First-principles data

Crystal  Symmetry  Case  Theory  Remark  Result  measured
RhCuAl4  I422  (100) surface, 9.0 Å film  PBEsol  -  surface energy 1.70 J/m2  -
ordered W0.5Mo0.5Si2  -  (100) slab, thickness ≈ 8 Å, indexed as {001} in the underlying tetragonal cell  PBEsol  -  work function 4.52 eV  -
K2Pb2Si2O7  P-3  (10-10) surface, 14.9 Å film  PBEsol  doubtful: it includes the strain energy of another functional's geometry  surface energy 0.49 J/m2  -
alpha-gallium oxide  -  (0001) surface, thickness t = 6.7 Å  PBEsol  -  electron affinity 4.09 eV  Ga2O3 (C2/m): electron affinity = 4 eV
HfTi2N3  P-3m1  Sn at the Hf position, 1-in-4 replacement  PET-MAD-S 1.6 (machine-learned potential)  -  substitution energy 5.69 eV  -
CuAu-ordered GaSb0.5As0.5  -  neutral Sb monovacancy, vs. pure elements, 32 atoms/cell  PBE  -  formation energy 2.32 eV  -
Mo2P2O  R-3m  (0001) surface, thickness t = 18.6 Å  PBE  -  computed band gap 0.00 eV  -
δ′-niobium nitride  P6_3/mmc  (10-10) surface, thickness t = 5.1 Å  PBEsol  -  mean distance to the nearest neighbour 2.117 Å; distance between the film's outermost nuclei 3.788 Å; shortest distance between two atoms 2.102 Å  -
CoNiSi2  P21  (001) surface, 8.9 Å film  vdW-DF2  -  work function 4.71 eV  -
Li6SbAs  Amm2  -  PBEsol  -  density 2.795 g/cm³; mean distance to the nearest neighbour 2.587 Å; lattice constant a 8.040 Å; lattice constant b 13.54 Å; lattice constant c 7.805 Å; mean distance from Sb to its 11 nearest neighbours 2.830 Å  -
ordered HgTe0.75S0.25  P-43m  -  Stillinger-Weber (force field)  -  bulk modulus 47 GPa  -
tetragonal zirconium dihydride  -  neutral Zr monovacancy, calculated in a cell of 24 atoms  r²SCAN  -  density of states within about 0.4 eV of the Fermi level 0.236 states/eV per atom  -
WAlN2  P3m1  -  PBEsol  -  lowest optical phonon at the zone centre (negative if imaginary) 172.4 cm⁻¹  -
RhCo  P-6m2  (11-20) surface, 5.2 Å film  PBEsol  -  work function 4.68 eV  -
Sc2GaN3  P-3m1  Si at the Ga position, 1-in-4 replacement  PBEsol  -  substitution energy -0.69 eV  -
TiSiC2  P3m1  neutral C monovacancy (next to 3 Si and 1 Ti), calculated in a cell of 36 atoms  PBEsol  doubtful: the moment doesn't fit the electron count, so bands are partly filled on this k-mesh  net spin moment of the cell 1.213 μB; largest spin moment on one atom 0.258 μB  -
TlW6O18  P6mm  -  revPBE  doubtful  density of states within about 0.4 eV of the Fermi level 0.080 states/eV per atom  -
Pd2AuAgCu2Sn2  Pm  -  TPSS  -  density of states within about 0.4 eV of the Fermi level 0.353 states/eV per atom; energy of mixing from Pd3AgCu2Sn2 and Au3AgCu2Sn2 in the Pm structure 3.721 meV/atom  -
PbSn2Se3  P-3m1  -  PBEsol  -  volume 26.8 Å³/atom  -
Nb2SiC  P4/mmm  (110) surface, thickness t = 9.7 Å  optB88-vdW  doubtful: it includes the strain energy of another functional's geometry  surface energy 0.47 J/m2  -
Ga2Te2ClI  P2/m  sheet, 3 layers  HSE06@PBE  -  computed band gap 2.33 eV  -
BaSrTiSnO6  Pmmm  -  PBEsol  -  mean electron effective mass 0.40 m_e  -
Zr4Al2CN  P-3m1  neutral N monovacancy, calculated in a cell of 32 atoms  PBE  -  density of states within about 0.4 eV of the Fermi level 0.499 states/eV per atom  -
ordered MgBr1.5Cl0.5  -  2D slab  PBEsol  -  ionization energy 6.64 eV  -
LaYGeI2  R3m  2D slab, 1-layer-thick film  r²SCAN  doubtful  ionization energy 4.98 eV  -
LaThRu6B4  P6/mmm  -  PET-MAD-S 1.6 (machine-learned potential)  -  elastic Debye temperature 454.2 K  -
ordered W0.5Mo1.5N  Imm2  (100) surface, thickness t = 6.3 Å  RPBE  -  computed band gap 0.00 eV  -
C49 zirconium disilicide  -  -  LDA  doubtful: it includes the strain energy of another functional's geometry  formation energy -0.75 eV/atom  formation enthalpy = -159 kJ/mol (C49, 298 K)
wurtzite ZnS  P63mc  (10-10) surface, 9.8 Å film  r²SCAN  -  computed smallest direct gap 2.835 eV  bulk ZnS (2H, P63mc): band gap = 3.91 eV (2 K, gap at Gamma)
MgZnO2  P4/mmm  -  PBE0@PBE  -  computed band gap 3.98 eV  MgZnO2 (alloy, P63mc): band gap = 4.5 eV (film)
ordered Ge0.5Si0.5O2  P-42_1m  -  LDA  -  volume 8.4 Å³/atom  -
Cd3Se2Te  P3m1  (11-20) surface, thickness t = 9.0 Å  PBE  -  electron affinity 4.26 eV  -